DFT results

compound & space group & system & functional & result & expt. \\
\hline
CrPdPt3 & Cm & - & DFT-r2SCAN & Poisson's ratio (Voigt–Reuss–Hill average) 0.359; vL (polycrystal) 4.305 km/s; transverse sound velocity vt of the polycrystalline aggregate 2.018 km/s; Debye characteristic temperature from elastic data 274.5 K & - \\
tetragonal gallium phosphide & P42/mnm & - & DFT-PBEsol & ΔHf -0.32 eV per atom & GaP (F-43m): formation enthalpy = -103.2 kJ/mol, or -0.5348 eV/atom (298 K, tin solution calorimetry) \\
hexagonal Hf3Ir2RhAl3 (10-10) & P-62m & 6.2 Å film & MS-PBEl & WF 3.68 eV & - \\
monoclinic Au5Cu4Ga2 (100) & C2/m & 8.5 Å film & optB88-vdW & WF 4.67 eV & - \\